In2BP2As (space group I-4m2) by r²SCAN -> elastic constant C33 150.2 GPa, elastic constant C44 43.14 GPa, Poisson's ratio (Hill average) 0.293, Vickers hardness (empirical estimate) 5.881 GPa, longitudinal speed of sound in a polycrystal 5.195 km/s, transverse speed of sound in a polycrystal 2.811 km/s
MoCuO4 (space group Cmmm) by LDA -> net moment 0.00 μB per atom
pyrite-type PbO₂, +2% uniaxial strain along [111] by HSE06 -> calculated band gap 0.00 eV [experiment: unstrained PbO2 (β, P42/mnm): optical gap 1.7 eV]
ScAuAl (space group P-62m) by PBEsol -> energy of formation -0.81 eV per atom
BePbN2 (space group I-42d), on the lattice of BeGeN2 by HSE06 -> mean distance to the nearest neighbour 1.730 Å, mean distance from the Pb site to its 4 nearest neighbours 2.045 Å
Y-Pt-Sn compound YPt₂Sn₂ (space group I4/mmm, no. 139) by r²SCAN -> energy of formation -0.70 eV per atom
Ni8AuInSn2 (space group P3m1), at 16 GPa by PBEsol -> density of states within about 0.4 eV of the Fermi level 0.744 states/eV per atom
bcc Bi by PBEsol -> volume 29.9 Å³ per atom [experiment: Bi (R-3m): volume 34.99 Å³/atom (4 K, diffraction)]